DFT results

[HSE06] r-BN, under an applied pressure of 4 GPa: computed lowest direct band-gap energy E_dir = 6.163 eV [observed: BN (hexagonal (layered), P63/mmc): smallest direct gap 6.42 eV (film, 300 K, photocurrent excitation spectroscopy)]
[vdW-DF-cx] AgCu2PS4 (Pmn21), +0.8% biaxial strain in the (001) plane: computed lowest direct band-gap energy E_dir = 1.272 eV
[PBEsol] MgTe (Fm-3m), +1.5% biaxial strain in the (111) plane: computed lowest direct band-gap energy E_dir = 1.950 eV [observed: unstrained MgTe (F-43m): band gap 3.5 eV (quoted in the Experimental column of Table 1)]
[HSE06] Ba₂SrCaO₄ (P2/m, No. 10): computed lowest direct band-gap energy E_dir = 3.615 eV